Simulation summary

compound, space group, case, measured, functional, volume [Å³/atom]
intermetallic YbPdCu4, No. 216, -, -, PBEsol, 14
intermetallic Cd3Ag, No. 65, -, -, LDA, 19
Sc6As2PSe3, No. 12, +2.4% [100] uniaxial strain, -, PBEsol, 20
lithium strontium iodide (Li2SrI4), No. 12, -, -, WC, 38
sodium palladium oxide (Na2PdO2), No. 166, -, -, PBEsol, 16
Ta4NbN5, P-6m2, -, -, PBEsol, 11
HgAlAsSe, R3m, -, -, PBEsol, 25
indium fluoride (InF), No. 139, -, -, r2SCAN+rVV10, 23
niobium molybdenum germanide (NbMoGe2), No. 44, -, -, r2SCAN+SOC, 17
iron nickel sulfide (FeNi3S4), No. 215, -, -, MACE-MPA-0 (machine-learned potential), 17
manganese silicide (MnSi), No. 221, -, MnSi (P213): volume = 11.82 Å³/atom (diffraction), rSCAN, 11
La2AgAuIn2Ga4, No. 5, biaxially strained by +1.6% in the (001) plane, -, PET-OMat-S (machine-learned potential), 23
cubic CdS, No. 216, -0.75% [111] uniaxial strain, unstrained CdS (F-43m): volume = 24.81 Å³/atom (diffraction), PBEsol, 25
gadolinium gallium oxide (GdGa3O6), No. 146, +1.2% [0001] uniaxial strain, -, PET-OMat-S (machine-learned potential), 11
CaIrGaMg, R3m, -, -, PBEsol, 22
KMgPCl6, No. 149, biaxially strained by +3.6% in the (10-10) plane, -, r²SCAN, 29
ordered BaZn0.75Cd0.25Sn, No. 44, -, -, r²SCAN, 32
intermetallic LaPdNiZn, No. 160, -, -, HSE06, 19
MgYIr2Ga2, P-3m1, +1% biaxial strain in the (0001) plane, -, HSE06, 18
ordered Si0.5Ge0.5, No. 160, -, -, PBEsol, 21
Mg3CdSSeTe2, Cm, at 1 GPa, -, PET-MAD-S 1.6 (machine-learned potential), 29
intermetallic Ba3Mg2Zn, No. 123, -, -, PET-OMAD-S (machine-learned potential), 36
Hf2Zr8CuAu, I4/mmm, -, -, r2SCAN+SOC, 22
ordered CdSe0.375Te0.625, No. 156, -, -, r²SCAN, 33